formula; space group; case; method; remark; result; experimental value
CaHfO6PbZr; R3m; -; LAK; -; calculated band gap Eg 4.31 eV; -
O4Sn3Zn; Pmm2; -; HSE06@PBE; -; calculated band gap Eg 1.02 eV; -
Sn2Se3S; -; Ga substituting for Sn (next to 6 Se) in a sheet, 1 in 12; PBEsol; -; E_vac − EF 6.24 eV; -
SnGeSi2O8; Cmm2; In substituting for Si (site 1 of 2), 1 in 4; PBE; -; "calculated widest band gap in the vicinity of the Fermi level 1.692 eV; calculated electronic gap between occupied and empty levels 0.000 eV"; -
AgI; Fm-3m; -; PBEsol; -; largest normal-mode wavenumber at the simulation cell's Brillouin-zone center 109.5 1/cm; -
Al2AsP; P3m1; (11-20) face, 4.0 Å slab; PBEsol; -; electron affinity 3.80 eV; -
TaSi5Ge6; P-4m2; neutral Ta interstitial, 24-atom cell, from the pure elements; MACE-MPA-0 (machine-learned potential); -; E_form -0.30 eV; -
CoNiSi4; P4/mmm; neutral Si vacancy, 24-atom cell, from the pure elements; PET-OMat-S (machine-learned potential); -; E_form 1.90 eV; -
N2NbTi; P3m1; (11-20) face, 4.8 Å slab; PBE; doubtful; DOS near EF (about ±0.2 eV) 0.281 states/eV per atom; -
B6TiW2; R-3m; neutral W antisite on the Ti site (W_Ti), supercell of 36 atoms; r²SCAN; -; "mean outward displacement of first-shell atoms from the defect site 0.015 Å; maximum displacement of a host atom from its unrelaxed position 0.018 Å"; -
monoclinic GaTe; C2/m; sheet, 1 layer; PBE+D3(BJ); -; ΔEf -0.24 eV per atom; -
zircon-type O4SiZr; -; (110) face, 9.4 Å slab; PBE0@PBE; -; valence band maximum below the vacuum level 9.49 eV; -
SSe6Sn4Te; Cm; -; PBE+D3(BJ); -; mixing enthalpy with respect to C2/m Sn2SSe3 and C2/m Sn2TeSe3 9.512 meV per atom; -
CSi; P63/mmc; neutral Si-site vacancy (V_Si), supercell of 36 atoms; GFN1-xTB (tight binding); -; DOS near EF (about ±0.4 eV) 0.365 states/eV per atom; -
1T-PtSSe; -; -; LDA; -; mean Fermi velocity ⟨vF⟩ 4.140 10⁵ m/s; -
AsIn3NSb; P3m1; Si at the As position (Si_As), 1/4 substitution; LDA; doubtful; DOS near EF (about ±0.4 eV) 0.254 states/eV per atom; -
Al5As6Ga; P3m1; In at the Al position (In_Al) (site 4 of 5), 1/15 substitution; RPBE; doubtful: it includes the strain energy of another functional's geometry; substitution energy 0.59 eV; -
NbSeSBr2; C2/m; sheet, 1 layer; r2SCAN+D3(BJ); -; electron affinity 4.32 eV; -
WMoC2; Pmm2; neutral C vacancy (next to 4 Mo and 2 W), 32-atom cell; PBEsol; doubtful; DOS near EF (about ±0.4 eV) 0.265 states/eV per atom; -
Na3BiSe4; I-43m; Ge substituting for Bi, 1 in 4; r²SCAN; -; "lattice parameter a 7.461 Å; average bond length at the dopant site (4 nearest neighbors) 2.370 Å; per-atom volume change ΔV/V0 -2.641 %"; -
HfSi4Zr; Pmma; (100) face, 7.3 Å slab; PBE; -; "average nearest-neighbor distance 2.528 Å; film thickness measured between the outermost atomic centers 5.757 Å; separation of the closest pair of atoms 2.391 Å"; -
Mg5S6Zn; P31m; -; PBEsol; -; static εr 7.1; -
wurtzite AgBr; P63mc; (11-20) face, 13.1 Å slab; PBE0+D3(BJ); -; calculated band gap Eg 3.45 eV; bulk AgBr (Fm-3m): band gap 2.5 eV (powder, UV-vis diffuse reflectance)
SnGe2N4; P21/m; -; PBEsol; -; "shear modulus (VRH average) 54.45 GPa; aggregate Young's modulus Y (VRH) 146.7 GPa; largest normal-mode wavenumber at the simulation cell's Brillouin-zone center 881.2 1/cm; mixing enthalpy with respect to P63/m Ge3N4 and P63/m Sn3N4 34.90 meV per atom; polycrystalline Poisson's ratio ν (Hill average) 0.347; Vickers hardness (empirical model) 8.222 GPa"; -